DFT results

Within r2SCAN meta-GGA, GaInScN3 [P3m1] is found to have an effective mass of electrons of 0.42 mₑ.

In the lab, unstrained In3Y (Pm-3m) shows a volume of 24.33 Å³/atom (diffraction). L12 In3Y (biaxially strained by -3% in the (001) plane) was studied in r2SCAN meta-GGA, where its cell volume per atom equals 23.7 Å^3/atom.

Experiment gives unstrained ZnTe (F-43m) a bulk modulus of 50.9 GPa. zinc-blende ZnTe (biaxially strained by +1.6% in the (001) plane) was studied in DFT (PBEsol), where its compression modulus equals 49 GPa.

Within DFT (PBEsol), LiAl [Fd-3m] (on the lattice of LiZn) is found to have an elastic tensor component C44 of 77.80 GPa, a Drude plasma energy ħω_p averaged over directions of 2.922 eV, an orientationally averaged ρλ figure of merit of 31.80 10⁻¹⁶ Ω m², a Poisson's ratio (Hill) of 0.251, a longitudinal acoustic velocity (polycrystalline average) of 8.398 km s⁻¹ and an isotropic aggregate VS of 4.840 km s⁻¹.